First-principles data

cubic NiO; rev-vdW-DF2 (remark: not the ground state); lattice constant a 4.152 Å; density 6.930 g/cm³; mean distance to the nearest neighbour 2.076 Å; shortest distance from Ni to its first shell of neighbours 2.076 Å; longest distance from Ni to its first shell of neighbours 2.076 Å [experiment: a = 4.17 Å (rock-salt, paramagnetic phase, approximate), density = 6.67 g/cm³ (cubic, 298 K)]
S1 Ti1 [P-6m2], -2% uniaxial strain along [0001]; GFN1-xTB (tight binding); volume 15.6 Å³ per atom [experiment: unstrained S1 Ti1 (R-3m): volume = 14.86 Å³/atom (diffraction)]
Au1 Bi1 Se2 [P3m1]; DFT (LDA) (remark: doubtful: it includes the strain energy of another functional's geometry); energy of formation 0.05 eV per atom
Al1 As3 Ga2 [Cc]; PBE+D3(BJ) (remark: doubtful: it includes the strain energy of another functional's geometry); energy relative to the Imm2 order 0.002 meV/atom